formula; symmetry; system; method; remark; theoretical energy gap [eV]; measured
HfZr6In; Amm2, no. 38; -1.6% [001] uniaxial strain; HSE12s; -; 0.0; -
Fe7Ni; Fm-3m; -; HSE06; not the ground state; 0.0; -
Mg5Pt3; Cmmm; -; optPBE-vdW; -; 0.0; -
Hf2GeSiO8; P-4m2, no. 115; -; HSE06@PBE; -; 4.4; -
HfSi2O6; C2, no. 5; -; PBE0; -; 7.7; -
NaBiTi2O6; R3; +2.4% biaxial strain in the (0001) plane; LDA; -; 2.5; unstrained Na0.5Bi0.5TiO3 (alloy, R3c): optical gap = 3.03 eV (ceramic, direct-gap Tauc extrapolation, UV-visible Tauc plot)
C11H7AuIN; P-1; at 8 GPa; revTPSS; -; 2.0; -
Ni7Sn; Fm-3m, no. 225; P = 4.5 GPa; PBEsol; -; 0.0; -
SeO2Cl2; Fdd2, no. 43; P = 4 GPa; r2SCAN+D3(BJ); -; 2.7; -
Na2PbBr4; C2/m; -; r²SCAN; -; 3.3; -
Na2SiMoN4; I-4, no. 82; cell parameters taken from Na2GeMoN4; DD-RSH-CAM; -; 4.1; -
MgTiO3; R-3c; -; HSE06; -; 4.0; MgTiO3 (R-3): band gap = 3.7 eV (298 K)
MgZnO2; I41/amd; -; PBEsol; -; 1.8; MgZnO2 (alloy, P63mc): band gap = 4.5 eV (film)
Hf3Si5C8; P3m1, no. 156; -; HSE06; -; 1.9; -
CoNi; R-3m, no. 166; P = 9 GPa; r2SCAN-L; -; 0.0; -
Fe2Co; P-3m1; +2.4% biaxial strain in the (0001) plane; HSE06; -; 0.0; -